[r2SCAN] MnO2 [Pbcn, No. 60]: volume = 9.0 Å³/atom [experiment: MnO2 (P42/mnm): volume 9.24 Å³/atom (diffraction)]
[r2SCAN] MgFeScS4 [Imma, No. 74]: calculated least direct gap = 1.05 eV